First-principles data

crystal  space group  system  observed  theory  remark  result
Sc3CoRh2Pt6  C2/m  -3.6% biaxial strain in the (001) plane, other dimensions held  -  PET-OMat-S (machine-learned potential)  -  ΔE vs. the undeformed cell 62.44 meV/atom; average of the two in-plane principal stresses (tension taken as positive) -20.00 GPa
Hf4Se2TeS5  Cm  -  -  evGW0@r2SCAN  -  calculated electronic band gap 1.33 eV
C<sub>3</sub>H<sub>7</sub>PO<sub>2</sub>  P-1  at 3 GPa  -  r2SCAN+D3(BJ)  -  volume per atom 8.4 Å³/atom
C<sub>3</sub>H<sub>9</sub>ClSi  P2<sub>1</sub>/m  +5.4% shear strain between [001] and [010]  -  r2SCAN meta-GGA  doubtful  hole effective mass m<sub>h</sub>* harmonically averaged over directions 2.281 m0
NaLiGeTeO<sub>6</sub>  R3  -  -  PBE0  -  calculated smallest direct gap 6.134 eV
TiNb<sub>2</sub>WCo<sub>2</sub>  I4mm  -  -  HISS  -  electronic density of states near the Fermi level (within about 0.4 eV) 0.593 states/eV per atom
Cu<sub>2</sub>CdSiTe<sub>4</sub>  Ama2  -  -  HSE06 hybrid DFT  -  strong-absorption edge at α = 10 × 10⁴ cm⁻¹ 2.033 eV; spectral reflectance at 589 nm 30.18 %; optical constant n at 589 nm 3.336; 589 nm extinction coefficient 0.559; optical constant n at 193 nm 1.890; 193 nm extinction coefficient 2.032
Fe4Ni8In3Ga  Pm-3m  -  -  r2SCAN meta-GGA  -  volume per atom 12.9 Å³/atom
InAlSe<sub>2</sub>  Cm  -  -  PET-OMAD-S (machine-learned potential)  -  E<sub>form</sub> -0.62 eV per atom
CuPN2  I-42d  +2.4% biaxial strain in the (001) plane, other dimensions held  -  HSE06 hybrid DFT  -  strong-absorption edge at α = 10 × 10⁴ cm⁻¹ 4.750 eV; spectral reflectance at 589 nm 14.60 %; optical constant n at 589 nm 2.237; 589 nm extinction coefficient 0.000; optical constant n at 193 nm 2.541; 193 nm extinction coefficient 0.828
ScO<sub>2</sub>  C2/m  +2.4% biaxial strain in the (001) plane  -  r2SCAN meta-GGA  -  electron band mass 1.69 m0
FePt<sub>3</sub>Cd<sub>2</sub>  P4/mmm  -  -  HSE12s  -  volume per atom 16.2 Å³/atom
ScNbMnFe  F-43m  -  -  PET-OMat-S (machine-learned potential)  -  longitudinal wave velocity of the polycrystalline aggregate 5.788 km s⁻¹; polycrystalline transverse sound velocity 2.941 km s⁻¹; Debye temperature Θ<sub>D</sub> from the average sound velocity 400.8 K
ZrVI<sub>6</sub>  P-31m  -  -  mTASK  -  highest spin moment of any atom 2.722 Bohr magnetons
wolframite-type MgWO4  P2/c  -  band gap = 4.95 eV (77 K, excitation threshold of thermally stimulated luminescence)  mTASK  -  calculated smallest direct gap 4.543 eV
Pt<sub>5</sub>Cu<sub>7</sub>  Cm  -1.5% biaxial strain in the (001) plane  -  r2SCAN meta-GGA  -  volume per atom 13.1 Å³/atom